Task: estimate the PBE+D3(BJ) result for tetradymite-type Sb2SeTe2 in R-3m, No. 166 (+1.5% (0001) biaxial strain, out-of-plane dimension fixed) (remark: without LO-TO splitting).
Answer: maximum zone-center phonon frequency (no LO-TO splitting) 175 cm^-1
When unstrained Sb2SeTe2 (rhombohedral tetradymite-type, R-3m) is measured, the highest zone-centre phonon is 168 cm⁻¹ (300 K, polarised micro-Raman).

Task: estimate the GGA-PBEsol result for Pb2Si3C3Sn2 in R3m, No. 160.
Answer: D(E) averaged from about 0.2 eV below to about 0.2 eV above E_F 0.221 states/eV per atom

Task: estimate the PET-OMat-S+D3(BJ) (machine-learned potential) result for Y2ScAlN4 in R3m, No. 160 (R3m ordering, 30% unlike pairs).
Answer: energy difference ΔE with respect to the R3m arrangement having 20% dissimilar-atom pairs -3.177 meV atom⁻¹

Task: estimate the GW (G0W0@PBE) result for rocksalt cesium chloride in Fm-3m, No. 225.
Answer: theoretical lowest direct band-gap energy E_dir 7.497 eV
Experimentally, CsCl (Pm-3m) has a band gap of 8.3 eV.

Task: estimate the GGA-PBE result for AgTe in P63mc, No. 186.
Answer: density 6.237 g cm⁻³, average nearest-neighbor distance ⟨d_NN⟩ 2.730 Å, cell parameter a 4.295 Å, unit cell dimension c 7.850 Å and minimum nearest-neighbour distance for Ag 2.730 Å
As measured, AgTe (empressite, Pnma) has a density of 7.51 g/cm³ (298 K, specific gravity).

Q: What does PET-OMAD-S (machine-learned potential) give for NaLiTa2O6 in R3, No. 146 (uniaxial strain ∥ [11-20]: -4.5%, transverse dimensions constant)?
A: The E(ε) − E(0) is 16.95 meV atom⁻¹ and the tension-positive uniaxial stress is -10.93 GPa.

Task: estimate the PET-MAD-S 1.6 (machine-learned potential) result for MgSO4 (magnesium sulphate) in Cmcm, No. 63 (-1.5% (001) biaxial strain, out-of-plane dimension fixed).
Answer: E(ε) − E(0) 3.647 meV atom⁻¹ and average in-plane stress (σ_xx + σ_yy)/2 (tensile > 0) -3.680 GPa

Q: What does non-SCC DFTB (tight binding) give for α-quartz silicon dioxide?
A: The lowest Γ-point phonon frequency excluding acoustic modes (imaginary reported as negative) is 110.8 cm^-1.

Task: estimate the GGA-PBE result for MoWO5 in I4mm, No. 107 (under an applied pressure of 20 GPa).
Answer: cell parameter a 5.279 Å, unit cell dimension c 6.896 Å, density 6.218 g cm⁻³, average nearest-neighbor distance ⟨d_NN⟩ 1.838 Å, shortest O–neighbor distance in the first coordination shell 1.800 Å and distance from O to its farthest first-shell neighbor 1.870 Å

Q: What does r2SCAN meta-GGA give for Ba3ZrTi2O9 in Pmm2, No. 25 (under an applied pressure of 5 GPa)?
A: The theoretical lowest direct band-gap energy E_dir is 2.911 eV.

Task: estimate the GGA-PBE result for Co3NiSi4 in R3, No. 146 (under an applied pressure of 1.5 GPa).
Answer: theoretical E_g 0.00 eV

Q: What does r2SCAN meta-GGA give for SnGeScSb3Te8 in Pm?
A: The mean atomic volume is 32.1 A^3/atom.